First-principles data

Within PBEsol+DMFT, Fe3Si (No. 223) is found to have a calculated band gap Eg of 0.00 eV. Measurements on Fe3Si (Fm-3m) find a band gap of 0 eV (metallic, no gap). zinc-blende ZnSe (F-43m) was studied in mBEEF, where its volume equals 23.5 Å^3/atom. Experimentally, it has a volume of 22.76 Å³/atom (diffraction).